Within DFT (PBE), TiTaO$_{4}$ [I$\bar{4}$m2] is found to have a lattice parameter a of 3.933 Å, a unit cell dimension c of 9.863 Å, a density of 6.374 g/cm³, an average nearest-neighbor distance ⟨d$_{NN}$⟩ of 2.008 Å and a min. internuclear distance of 2.002 Å.
Within PET-OMat-S (machine-learned potential), the CrB-type YbSi(001) surface [Cmcm] (7.7 Å film) is found to have a γ$_{surf}$ of 1.24 J/m².
Neutral $\mathrm{Cl_{Sn}}$ in a sheet of CdSnCl$_{6}$ (32-atom cell) was studied in HSE06 hybrid DFT, where its ionization potential equals 8.23 eV.
Neutral $\mathrm{V_{Hf}}$ in HfZrTi$_{2}$N$_{4}$ [C2/m] (32-atom cell) was studied in DFT (PBEsol), where its DOS near E$_{F}$ (about ±0.4 eV) equals 0.322 states/eV per atom.
A sheet of MoReS$_{4}$ [Cm] (1 layer) was studied in DFT-LDA, where its work function equals 4.75 eV.
the half-Heusler MnNiAs(110) surface (6.0 Å film) was studied in SevenNet-0 (machine-learned potential), where its γ$_{surf}$ equals 1.23 J/m².
Fe$_{2}$CoPd [P4/mmm] was studied in DFT (PBE), where its net magnetic moment μ equals 1.95 μB per atom.
Cd$_{2}$Sb$_{2}$O$_{7}$ [Fd$\bar{3}$m] was studied in DFT (PBEsol), where its theoretical largest eigenvalue gap in the neighborhood of the Fermi level equals 0.545 eV and its theoretical energy gap between occupied and unoccupied states equals 0.545 eV.
Within DFT (PBE), $\mathrm{Ag_{Cd}}$ in CdInAlO$_{4}$ [R3m] (1 in 4) is found to have a theoretical largest eigenvalue gap in the neighborhood of the Fermi level of 0.548 eV and a theoretical energy gap between occupied and unoccupied states of 0.000 eV.
Within r2SCAN meta-GGA, the (11-20) surface of hexagonal KSn2AsBr2 [P-6m2, no. 187] (8.3 Å thick film) is found to have an EA of 3.45 eV.
WGeSi [Cm] was studied in LAK, where its DOS near E$_{F}$ (about ±0.4 eV) equals 0.130 states/eV per atom.
Within DFT (PBEsol), the fct FePt(110) surface (7.6 Å film) (remark: doubtful: the k-mesh, or the interpolation on it, may be too coarse) is found to have a DOS near E$_{F}$ (about ±0.2 eV) of 1.093 states/eV per atom and a spin polarisation near the Fermi level of -52.90 %.
Within DFT (PBE), the LiOsO$_{3}$(11$\bar{2}$0) surface [R$\bar{3}$c] (5.1 Å film) (remark: doubtful: it includes the strain energy of another functional's geometry) is found to have a γ$_{surf}$ of 1.19 J/m².
Within PET-OMat-S (machine-learned potential), the (110) surface of ZnSnSb2 [I-42d] (8.9 Å film) is found to have a γ$_{surf}$ of 0.43 J/m².
Within DFT (PBE), the (001) surface of IrO2 [P42/mnm] (4.7 Å film) (remark: doubtful: it includes the strain energy of another functional's geometry) is found to have a γ$_{surf}$ of 2.57 J/m².
Within r²SCAN+rVV10, a sheet of SnSTe [P3m1] (3 layers) (remark: doubtful) is found to have a work function of 5.05 eV.
the chalcopyrite-type LiPN$_{2}$(110) surface (8.1 Å film) was studied in PBE+D3(BJ) (remark: doubtful: it includes the strain energy of another functional's geometry), where its γ$_{surf}$ equals 2.36 J/m².
Neutral $\mathrm{V_{Ga}}$ in SC16 GaAs [Pa$\bar{3}$] (32-atom cell, Ga-rich) was studied in PBE+D4 (remark: doubtful: it includes the strain energy of another functional's geometry), where its energy of formation equals 2.17 eV.
The (110) facet of hawleyite (CdS) (14.4 Å film) was studied in WC, where its EA equals 4.61 eV. In experiments on CdS (P63mc), the electron affinity is 4.8 eV (single crystal, photoemission).
Within DFT (PBE), CdHg3S2Te2 [Cmm2] is found to have a density of 6.800 g/cm³, an average nearest-neighbor distance ⟨d$_{NN}$⟩ of 2.676 Å, a lattice parameter a of 8.939 Å, a b lattice parameter of 8.940 Å, a unit cell dimension c of 6.316 Å and a mean interatomic distance between sulfur and its 4 nearest neighbouring atoms of 2.643 Å.
Within r2SCAN meta-GGA, Ga$_{5}$AlSb$_{6}$ [C222] is found to have a lattice parameter a of 6.143 Å, a b lattice parameter of 18.43 Å, a unit cell dimension c of 6.144 Å, a density of 5.283 g/cm³, an average nearest-neighbor distance ⟨d$_{NN}$⟩ of 2.658 Å and a mean interatomic distance between antimony and its 4 nearest neighbouring atoms of 2.660 Å.
Within DFT (PBE), w-AlN is found to have an average volume per atom of 10.7 Å3/atom. Measurements on it find a volume of 10.43 Å³/atom (diffraction).
Within HSE06 hybrid DFT, a sheet of ZrSnS$_{4}$ is found to have an ionization potential of 7.13 eV.
the InAl$_{2}$As$_{2}$Sb(010) surface [Imm2] (8.5 Å film) was studied in PET-OMat-S+D3(BJ) (machine-learned potential), where its γ$_{surf}$ equals 0.75 J/m².
Neutral $\mathrm{V_{O}}$ in stishovite (SiO$_{2}$) (24-atom cell, O-rich) was studied in SevenNet-l3i5 (machine-learned potential), where its energy of formation equals 6.30 eV.
$\mathrm{P_{N}}$ (next to 3 Mo and 3 Ta) in TaWMoN$_{3}$ [P3m1] (1 in 12) was studied in DFT (PBE), where its substitution energy E$_{sub}$ equals 1.43 eV.
the theta-Al$_{2}$O$_{3}$(110) surface (8.6 Å film) was studied in r2SCAN meta-GGA, where its EA equals 2.91 eV. As measured, Al2O3 (amorphous) has an electron affinity of 3 eV.
Within r2SCAN meta-GGA, $\mathrm{B_{C}}$ (next to 4 Nb and 2 Ta) in Ta$_{3}$Nb$_{2}$C$_{5}$ [I4/mmm] (20% B) is found to have a DOS near E$_{F}$ (about ±0.4 eV) of 0.324 states/eV per atom.
Within DFT (PBEsol), SnGe$_{3}$O$_{8}$ [C222] is found to have a mean interatomic distance between germanium and its 6 nearest neighbouring atoms of 1.912 Å.
Within DFT-LDA, the (010) surface of SrMgF4 [Cmc21] (22.1 Å film) is found to have a theoretical E$_{g}$ (direct) of 6.073 eV.
the GeSiO$_{4}$(010) surface [Cmmm] (15.3 Å film) was studied in HSE06@PBE, where its theoretical band gap E$_{g}$ equals 4.01 eV.
A neutral O interstitial in rutile ZnF2 [P42/mnm] (24-atom cell) was studied in DFT (PBEsol), where its theoretical largest eigenvalue gap in the neighborhood of the Fermi level equals 3.180 eV and its theoretical energy gap between occupied and unoccupied states equals 3.180 eV. In the lab, undoped ZnF2 (P42/mnm) shows a band gap of 7.0 eV.